Calculated properties

According to r²SCAN+rVV10, La2PbHO (space group P4/nmm) has an E_f of -1.81 eV per atom.
At the r²SCAN+rVV10 level, SrSm2S2F4 (space group I4/mmm, No. 139) shows a bulk modulus K of 105 GPa.
According to r2SCAN, BaMg2Ge2 (space group I4/mmm, No. 139) has a volume of 24.7 Å^3/atom. Measurements on it find a volume of 24.71 Å³/atom (diffraction).
According to r²SCAN+rVV10, a neutral zinc monovacancy (VZn) in ordered Mg0.5Zn0.5O (space group I-42d, No. 122) (Zn-rich conditions) has an E_form of 6.83 eV.
According to r2SCAN, CuZn3InS5 (space group Cm, No. 8) has a mass per unit volume of 4.39 g/cm³, an energy relative to competing phases of 24 meV per atom and a cohesive energy of 3.37 eV per atom.
At the r²SCAN+rVV10 level, Sn5SbTe4 (space group I4/mmm, No. 139) shows a mass per unit volume of 6.59 g/cm³, an energy relative to competing phases of 17 meV per atom, a cohesive energy of 3.23 eV per atom and a DOS at E_F of 0.24 per eV per atom.
At the r2SCAN level, MgNi6Ga6 (space group P6/mmm, No. 191) shows an E_f of -0.36 eV per atom.
According to the study of a defect (r²SCAN, against HSE06's band edges, with one trapped carrier's self-interaction removed), interstitial Ag in Ca2Ta2O7 (space group Fd-3m) has a defect formation energy E_f (E_F at midgap, most favorable chemical potentials) of 3.36 eV and a midgap interstitial formation energy E_form relative to the elemental phase of 3.36 eV.